Computed values

We ran HSE06 on Al8PAs5Sb2 (R3m) (-1% biaxial strain in the (11-20) plane) and found that its computed electronic band gap is 0.99 eV. When YZn2Sn2 (P4/nmm) is calculated with r2SCAN, the lowest optical-branch frequency at the BZ center (negative for an imaginary mode) is -56.72 cm^-1. When Li4SnSiS6 (P1) is calculated with HSE06, the strong optical absorption onset E_onset at 10 μm⁻¹ is 4.007 eV, the reflectivity at 589 nm is 13.41 %, the 589 nm refractive index is 2.155, the optical extinction coefficient at a wavelength of 589 nm is 0.000, the 193 nm refractive index is 2.735 and the optical extinction coefficient at a wavelength of 193 nm is 1.111. When C18H14N2S4 (P21/c) (+1% biaxial strain in the (100) plane, other dimensions held) is calculated with vdW-DF-C09, the computed minimum vertical band gap is 2.439 eV. When AlSeF (#2) (at the lattice parameters of AlTeF) is calculated with DD-RSH-CAM, the computed minimum vertical band gap is 4.740 eV. We ran WC on LaPtPb2 (P4/nmm) and found that its DOS within ~0.2 eV of EF is 0.377 states/eV per atom. When ScAl₅As₅Se (#1) is calculated with PET-OMat-S (machine-learned potential), the E_form is -0.43 eV atom⁻¹. We ran PBEsol on Na₂Ag₂GeSn (#187) and found that its average volume per atom is 20.3 Å3/atom. We ran PET-MAD-S 1.6+D3(BJ) (machine-learned potential) on C₄H₅Br₃O₃ (#2) (external pressure of 6 GPa) and found that its average volume per atom is 10.7 Å3/atom. In the lab, unstrained UAsTe (I4/mmm) shows a saturation moment per atom of 0.43 μB (magnetization). We ran PBEsol on UAsTe (#129) (+4.5% biaxial strain in (001), no Poisson relaxation) and found that its net spin moment is 0.76 μB per atom. We ran LAK on V₃B₄ (#71) (+4.5% [001]/[010] shear strain) and found that its DOS within ~0.2 eV of EF is 0.378 states/eV per atom. When Mo (#227) is calculated with LDA, the DOS within ~0.2 eV of EF is 1.365 states/eV per atom.